## rubidium lithium ruthenium chloride (RbLiRuCl6) (space group No. 149)
r2SCAN+rVV10 results
in-plane (ab) electron effective mass: 10 m₀
effective mass of electrons along the crystallographic c axis: 21 m₀

## K2CsAsS4 (space group No. 121)
r2SCAN+rVV10 results
in-plane (ab) electron effective mass: 1.1 m₀
effective mass of electrons along the crystallographic c axis: 0.82 m₀

## zinc iron vanadium oxide (Zn2FeV3O8) (space group No. 166)
r2SCAN+U results
in-plane (ab) electron effective mass: 7.0 m₀
effective mass of electrons along the crystallographic c axis: 5.6 m₀

## cesium manganese telluride (Cs2MnTe2) (space group No. 72)
r2SCAN+rVV10 results
effective mass of electrons along the crystallographic c axis: 0.73 m₀
effective mass of electrons along the crystallographic b axis: 1.4 m₀
m_e* along a: 1.8 m₀

## Er3SiO10Se2F (space group No. 52)
r2SCAN results
effective mass of electrons along the crystallographic b axis: 1.4 m₀
effective mass of electrons along the crystallographic c axis: 4.7 m₀
m_e* along a: 38 m₀

## α-gallium oxide (space group No. 167)
r2SCAN results
in-plane (ab) electron effective mass: 0.26 m₀
effective mass of electrons along the crystallographic c axis: 0.26 m₀
experimental value: Ga2O3 (alpha (corundum, rhombohedral), R-3c): electron mass 0.297 m_e (film, in the basal plane, infrared ellipsometry), electron mass 0.316 m_e (film, along c, infrared ellipsometry)

## barium silver sulfide (Ba2Ag8S7) (space group No. 31)
r2SCAN results
m_e* along a: 0.43 m₀
effective mass of electrons along the crystallographic c axis: 0.53 m₀
effective mass of electrons along the crystallographic b axis: 0.53 m₀

## In2MoO6 (space group P42/mnm)
r2SCAN results
in-plane (ab) electron effective mass: 1.1 m₀
effective mass of electrons along the crystallographic c axis: 0.42 m₀

## CsNa2BSeS2 (space group Pmmn)
r2SCAN+rVV10 results
m_e* along a: 0.88 m₀
effective mass of electrons along the crystallographic c axis: 2.9 m₀
effective mass of electrons along the crystallographic b axis: 6.0 m₀

## SrO2 (space group C2/c)
r2SCAN results
electron effective mass at 22° from the c axis: 0.44 m₀
effective mass of electrons at an angle of 22° to the normal of the (100) plane: 3.3 m₀
effective mass of electrons along the crystallographic b axis: 4.0 m₀

## barium gadolinium uranium oxide (Ba2GdUO6) (space group No. 12)
r2SCAN+U results
effective mass of electrons along the crystallographic b axis: 1.8 m₀
electron effective mass at 16° from the a axis: 2.0 m₀
electron effective mass at 16° from the normal to the ab plane: 2.3 m₀

## strontium indium tin oxide (SrIn2SnO6) (space group No. 148)
r2SCAN results
in-plane (ab) electron effective mass: 0.32 m₀
effective mass of electrons along the crystallographic c axis: 0.45 m₀

## barium actinium iridium oxide (Ba4AcIr3O12) (space group No. 12)
r2SCAN results
m_e* along a: 1.4 m₀
effective mass of electrons along the crystallographic b axis: 10 m₀

## Co3P6O20 (space group No. 20)
r2SCAN+U results
effective mass of electrons along the crystallographic c axis: 14 m₀

## neodymium oxyhydride (space group No. 129)
r2SCAN results
in-plane (ab) electron effective mass: 0.50 m₀
effective mass of electrons along the crystallographic c axis: 0.61 m₀

## C12H28Cs2MgN12O22 (space group No. 2)
r2SCAN+rVV10 results
effective mass of electrons along the crystallographic c axis: 1.5 m₀
electron effective mass at 13° from the a axis: 6.9 m₀

## Rb2LiPS4 (space group Fddd)
r2SCAN+rVV10 results
m_e* along a: 1.6 m₀
effective mass of electrons along the crystallographic c axis: 3.2 m₀
effective mass of electrons along the crystallographic b axis: 9.3 m₀

## rubidium scandium plutonium selenide (Rb4ScPu3Se8) (space group No. 166)
r2SCAN+rVV10 results
in-plane (ab) electron effective mass: 7.1 m₀

## thallium calcium protactinium selenide (Tl3Ca2PaSe6) (space group No. 12)
r2SCAN+rVV10 results
effective mass of electrons along the crystallographic b axis: 41 m₀
electron effective mass at 11° from the a axis: 44 m₀

## barium yttrium copper sulfide (BaYCuS3) (space group No. 11)
r2SCAN results
effective mass of electrons along the crystallographic b axis: 0.33 m₀
m_e* along a: 0.46 m₀
effective electron mass along c*: 30 m₀

## Sr2SiSe2S2 (space group No. 11)
r2SCAN+rVV10 results
effective mass of electrons along the crystallographic b axis: 0.48 m₀
electron effective mass at 2° from the c axis: 0.96 m₀
effective mass of electrons at an angle of 2° to the normal of the (100) plane: 2.3 m₀

## Ni2MnBr6 (space group C2/m)
r2SCAN+U+rVV10 results
effective mass of electrons along the crystallographic b axis: 2.2 m₀
m_e* at 24° from [101]: 7.1 m₀

## HS2IO8 (space group No. 14)
r2SCAN+rVV10 results
effective mass of electrons along the crystallographic b axis: 1.2 m₀
m_e* at 16° from [10−1]: 36 m₀

## cerium magnesium hydride (CeMg2H7) (space group No. 92)
r2SCAN results
in-plane (ab) electron effective mass: 17 m₀
effective mass of electrons along the crystallographic c axis: 12 m₀